Simulation summary

crystal, symmetry, system, theory, remark, result, measured
CoNiSi4, P4/mmm, -0.75% strain applied along the [100] axis, GGA-PBE, -, "electronic DOS in a window of about ±0.2 eV centered on the Fermi energy 0.199 states/eV per atom; E_strain 0.506 meV per atom; σ (uniaxial, tension positive) -1.458 GPa", -
TiMo3C4, C2/m, +0.5% biaxial strain in the (001) plane, GGA-PBEsol, -, electronic DOS in a window of about ±0.2 eV centered on the Fermi energy 0.435 states/eV per atom; E_strain 0.975 meV per atom; average of the two in-plane principal stresses (tension taken as positive) 3.471 GPa, -
Ni5Pd3, I4/mmm, -, vdW-DF-C09, -, electronic DOS in a window of about ±0.2 eV centered on the Fermi energy 1.716 states/eV per atom; spin polarization near EF -79.42 %; largest local magnetic moment (spin contribution) 0.792 μ_B, -
Se, Pmc21, at 4 gigapascals, rSCAN, -, electronic DOS in a window of about ±0.2 eV centered on the Fermi energy 0.405 states/eV per atom, -
ordered Hf0.5Zr0.5N, P-6m2, -, r²SCAN, -, electronic DOS in a window of about ±0.2 eV centered on the Fermi energy 0.740 states/eV per atom; ⟨vF⟩ 3.083 10⁵ m/s, -
Mn4H5, P-42m, on the lattice of Ti4H5, TPSS, -, electronic DOS in a window of about ±0.2 eV centered on the Fermi energy 0.364 states/eV per atom; spin polarization near EF -38.87 %; largest local magnetic moment (spin contribution) 3.445 μ_B, -
HfS4V, -, "2D slab, uniaxial strain of -0.8% in the sheet plane, transverse to the shortest primitive vector", GGA-PBEsol, -, electronic DOS in a window of about ±0.2 eV centered on the Fermi energy 0.470 states/eV per atom; spin polarization near EF 74.04 %; largest local magnetic moment (spin contribution) 0.966 μ_B; E_strain 0.557 meV per atom; 2D uniaxial stress σ (positive in tension) -0.603 N/m, -
FeNi3, R-3m, -, r²SCAN, -, electronic DOS in a window of about ±0.2 eV centered on the Fermi energy 0.916 states/eV per atom; ⟨vF⟩ 3.489 10⁵ m/s; spin polarization near EF -70.02 %; largest local magnetic moment (spin contribution) 2.788 μ_B, "FeNi3 (Pm-3m): ordered moment = 2.97 μB (for Fe, neutron diffraction)"
GaGe2SbTe5, P3m1, +2.4% strain applied along the [0001] axis, AM05, -, electronic DOS in a window of about ±0.2 eV centered on the Fermi energy 0.317 states/eV per atom, -
Se4V3, C2/m, ε_biax = +2% in the (001) plane, GGA-PBE, -, electronic DOS in a window of about ±0.2 eV centered on the Fermi energy 0.417 states/eV per atom; spin polarization near EF 25.92 %; largest local magnetic moment (spin contribution) 2.334 μ_B, -
Heusler MnNi2Ge, Fm-3m, at 10 GPa, SCAN, -, electronic DOS in a window of about ±0.2 eV centered on the Fermi energy 0.511 states/eV per atom; ⟨vF⟩ 5.194 10⁵ m/s; spin polarization near EF -18.57 %; largest local magnetic moment (spin contribution) 3.703 μ_B, -
BGaNP, P3m1, -, DFT-LDA, -, electronic DOS in a window of about ±0.2 eV centered on the Fermi energy 0.165 states/eV per atom; ⟨vF⟩ 11.65 10⁵ m/s, -
Ag3Sn, Pm-3m, -, BLYP, -, electronic DOS in a window of about ±0.2 eV centered on the Fermi energy 0.346 states/eV per atom; ⟨vF⟩ 10.58 10⁵ m/s, -
HfTaPd2Si4, Pm, "+2% biaxial strain in the (100) plane, other dimensions held", r²SCAN, -, electronic DOS in a window of about ±0.2 eV centered on the Fermi energy 0.289 states/eV per atom; E_strain 11.26 meV per atom; average of the two in-plane principal stresses (tension taken as positive) 5.448 GPa, -
CGePbSe, P3m1, -, rev-vdW-DF2, -, electronic DOS in a window of about ±0.2 eV centered on the Fermi energy 0.361 states/eV per atom; ⟨vF⟩ 7.789 10⁵ m/s, -
Ba2CaIrO6, Fm-3m, +2.4% strain applied along the [001] axis, GGA-PBEsol, not the ground state; doubtful, electronic DOS in a window of about ±0.2 eV centered on the Fermi energy 0.480 states/eV per atom; spin polarization near EF 19.10 %, -
NbO3Sr, Imma, -, GGA-PBEsol, -, electronic DOS in a window of about ±0.2 eV centered on the Fermi energy 0.244 states/eV per atom; energy per atom referenced to the Pm-3m structure -5.60 meV per atom, -
MoNaO2, R-3m, -, WC, -, electronic DOS in a window of about ±0.2 eV centered on the Fermi energy 0.263 states/eV per atom; ⟨vF⟩ 6.316 10⁵ m/s, -
Ba2ZrTiSe6, P-3m1, at 4.5 GPa, GGA-PBEsol, -, electronic DOS in a window of about ±0.2 eV centered on the Fermi energy 0.326 states/eV per atom, -
CuO2Sn, -, "2D slab, uniaxial strain of +1.6% in the sheet plane, transverse to the shortest primitive vector", GGA-PBEsol, doubtful, electronic DOS in a window of about ±0.2 eV centered on the Fermi energy 0.278 states/eV per atom, -
Sn4C3Ge, P3m1, +2% uniaxial strain along [1-100], DFT-LDA, -, electronic DOS in a window of about ±0.2 eV centered on the Fermi energy 0.197 states/eV per atom, -
Ge2PdSrZn, I-4m2, "+3% strain along the [100] axis, no transverse cell relaxation", GGA-PBEsol, -, "electronic DOS in a window of about ±0.2 eV centered on the Fermi energy 0.336 states/eV per atom; E_strain 7.884 meV per atom; σ (uniaxial, tension positive) 4.025 GPa", -
Al5CoW2, P4/mmm, -, DFT-LDA, -, electronic DOS in a window of about ±0.2 eV centered on the Fermi energy 0.456 states/eV per atom; spin polarization near EF -50.40 %; largest local magnetic moment (spin contribution) 1.162 μ_B, -
BiAs6, C2/m, -, SCAN, -, electronic DOS in a window of about ±0.2 eV centered on the Fermi energy 0.443 states/eV per atom, -